When BaBi2Nb2O9 (I4/mmm) is calculated with r²SCAN, the volume is 13.7 Å³ per atom.

When LaCu3Ru4O12 (Im-3) is calculated with r²SCAN, the volume is 10.4 Å³ per atom.

When NbTeSeI₂ (C2/m, No. 12) is calculated with r2SCAN+rVV10, the volume is 31.7 Å³ per atom.

We ran r2SCAN+U on NiB4O7 (Cmcm) and found that its volume is 7.5 Å³ per atom.

When a random alloy of PbTe₀.₆₂₉Se₀.₃₇₁ (Fm3̄m, No. 225) is calculated with r2SCAN+rVV10, the volume is 32.2 Å³ per atom.

We ran r²SCAN on AgCu₂O₂(SO₄)₂ (C2/m, No. 12) and found that its volume is 11.9 Å³ per atom.

When La15GdO24 (C2) is calculated with r²SCAN, the volume is 18.2 Å³ per atom.

When Ca₂Ni₃CuSi₂ (P3m1, No. 156) is calculated with r²SCAN, the volume is 17.0 Å³ per atom.

We ran r²SCAN on SrCeI₄ (C2/c, No. 15) and found that its volume is 40.1 Å³ per atom. In experiments on it, the volume is 38.24 Å³/atom (diffraction).

When a random alloy of Hf₀.₇₅Ti₀.₂₅O₂ (P2₁/c, No. 14) is calculated with r²SCAN, the volume is 11.1 Å³ per atom.

We ran r²SCAN on a random alloy of Ta0.5Mn0.5B2 (P6/mmm) and found that its volume is 8.8 Å³ per atom.

We ran r²SCAN on a random alloy of Zr₅Si₂.₂₅Pt₀.₇₅ (P6₃/mcm, No. 193) and found that its volume is 19.5 Å³ per atom.

We ran r²SCAN on LaSiBO5 (P31) and found that its volume is 11.5 Å³ per atom. Experiment gives it a volume of 11.33 Å³/atom (diffraction).

When Ti₂Co₂Ir₂GaAl (P4̄m2, No. 115) is calculated with r²SCAN, the volume is 13.5 Å³ per atom.

We ran r²SCAN on PtP2O7 (P21/c) and found that its volume is 12.2 Å³ per atom. In the lab, it shows a volume of 12.11 Å³/atom (diffraction).

When NiAs-type IrSn (P63/mmc) is calculated with r²SCAN, the volume is 19.4 Å³ per atom. Experiment gives it a volume of 19.05 Å³/atom (diffraction).

When TaNbCSe₂ (P3m1, No. 156) is calculated with r2SCAN+rVV10, the volume is 17.3 Å³ per atom.

When a random alloy of IrAs0.75P2.25 (Im-3) is calculated with r²SCAN, the volume is 17.0 Å³ per atom.

When CuGeO₃ (C2/m, No. 12) is calculated with r2SCAN+rVV10, the volume is 11.2 Å³ per atom. In experiments on CuGeO3 (Pmma), the volume is 11.98 Å³/atom (diffraction).

When a random alloy of IrSbS₀.₇₅Te₀.₂₅ (P2₁3, No. 198) is calculated with r²SCAN, the volume is 19.7 Å³ per atom.

We ran r²SCAN on a random alloy of Si₀.₉₆₉C₀.₀₃₁ (Fd3̄m, No. 227) and found that its volume is 19.4 Å³ per atom.

We ran r²SCAN on ordered In₀.₁₂₅Al₀.₈₇₅N (Cm, No. 8) and found that its volume is 11.0 Å³ per atom.

We ran r²SCAN on Lu3Ga5O12 (Ia-3d) and found that its volume is 11.3 Å³ per atom.

When a random alloy of LaTi₀.₅Cr₁.₅Al₂₀ (Fd3̄m, No. 227) is calculated with r²SCAN, the volume is 16.6 Å³ per atom.

When scheelite-type BaMoO4 (I41/a) is calculated with r²SCAN, the volume is 16.8 Å³ per atom. In the lab, it shows a volume of 16.67 Å³/atom (298 K, diffraction).

We ran r²SCAN on CaPdF6 (R-3) and found that its volume is 14.2 Å³ per atom. As measured, it has a volume of 14.18 Å³/atom (diffraction).

When Bi₄O₃(BO₃)₂ (P2₁/c, No. 14) is calculated with r²SCAN, the volume is 13.7 Å³ per atom. In experiments on Bi4O3(BO3)2 (P21/c), the volume is 13.55 Å³/atom (diffraction).

When a random alloy of Sr₀.₉₆₉Ru₀.₀₃₁O (Fm3̄m, No. 225) is calculated with r²SCAN, the volume is 16.9 Å³ per atom.

When RaGa2I6 (R3) is calculated with r2SCAN+rVV10, the volume is 44.4 Å³ per atom.

When dmitryivanovite (CaAl₂O₄) is calculated with r²SCAN, the volume is 12.5 Å³ per atom. Experimentally, it has a volume of 12.76 Å³/atom (diffraction).

When a random alloy of Hf₀.₃₇Zr₀.₆₃Se₂ (P3̄m1, No. 164) is calculated with r2SCAN+rVV10, the volume is 25.5 Å³ per atom.

When Mg₅Ni₃O₈ (R3̄m, No. 166) is calculated with r2SCAN+U, the volume is 9.2 Å³ per atom.